## magnetite (Fe3O4) in Fd-3m
HSE06+D3 results
remark: D3 may have made this false
net magnetic moment μ: 0.57 μ_B/atom
observed: saturation moment per atom = 0.6 μB (spinel, from saturation magnetisation)

## V4O7 in P-1
PBE+D3 results
net magnetic moment μ: 0.55 μ_B/atom

## olivine LiNiPO4
vdW-DF3-opt2 results
remark: in its own antiferromagnetic order
net magnetic moment μ: 0.00 μ_B/atom

## hexagonal Pd2Si
revPBE results
net magnetic moment μ: 0.00 μ_B/atom

## Heusler Fe2VSn
HSE06+D3 results
remark: in its own antiferromagnetic order
net magnetic moment μ: 0.00 μ_B/atom

## LaIr3 in R-3m
RPBE results
net magnetic moment μ: 0.00 μ_B/atom

## Ba2GdNbO6 double perovskite in I4/m
DFT-LDA results
net magnetic moment μ: 0.70 μ_B/atom

## BaCoF4 in Cmc2_1
DFT (PBEsol) results
remark: in its own antiferromagnetic order
net magnetic moment μ: 0.00 μ_B/atom

## Th7Rh3 in P6_3mc
vdW-DF3-opt2 results
net magnetic moment μ: 0.00 μ_B/atom

## K2Mn(SO4)2·2H2O in P-1
BEEF-vdW results
remark: in its own antiferromagnetic order
net magnetic moment μ: 0.00 μ_B/atom

## CrCl3 in C2/m
rev-vdW-DF2 results
net magnetic moment μ: 0.75 μ_B/atom
observed: CrCl3 (rhombohedral low-temperature phase, R-3): saturation moment per atom = 0.75 μB (in a saturating field, 2 K, magnetization)

## BaNd2CuO5 in P4/mbm
r2SCAN meta-GGA results
remark: 4f moments left out
net magnetic moment μ: 0.11 μ_B/atom

## θ-Fe4Al13 in C2/m
B3LYP results
net magnetic moment μ: 0.07 μ_B/atom

## TbMnO3 in Pnma
r2SCAN meta-GGA results
remark: in its own antiferromagnetic order; 4f moments left out
net magnetic moment μ: 0.00 μ_B/atom

## lacunar spinel GaV4S8 in F-43m
r2SCAN+rVV10 results
net magnetic moment μ: 0.38 μ_B/atom
observed: saturation moment per atom = 0.062 μB

## Eu2ZnGe2OS6 in P-42_1m
r2SCAN+rVV10 results
net magnetic moment μ: 1.17 μ_B/atom

## NaMnF3 in Pnma
B3LYP results
remark: in its own antiferromagnetic order
net magnetic moment μ: 0.00 μ_B/atom

## CuSiO3·H2O dioptase
B3LYP results
remark: in its own antiferromagnetic order
net magnetic moment μ: 0.00 μ_B/atom

## bcc Fe in Im-3m
rev-vdW-DF2 results
net magnetic moment μ: 2.15 μ_B/atom
observed: saturation moment per atom = 2.22 μB (from saturation magnetisation)

## scheelite-type LiGdF4
r2SCANh results
remark: in its own antiferromagnetic order
net magnetic moment μ: 0.00 μ_B/atom

## full-Heusler Cu2MnIn
B3LYP results
net magnetic moment μ: 1.05 μ_B/atom
observed: saturation moment per atom = 0.988 μB (Heusler, 0 K)

## URu2Si2 in I4/mmm
HSE06+D3 results
net magnetic moment μ: 0.52 μ_B/atom

## B2 ScIr
r2SCAN+D3 results
net magnetic moment μ: 0.00 μ_B/atom

## Heusler Mn2VAl in Fm-3m
rVV10 results
net magnetic moment μ: 0.50 μ_B/atom
observed: saturation moment per atom = 0.5 μB (L2_1 Heusler)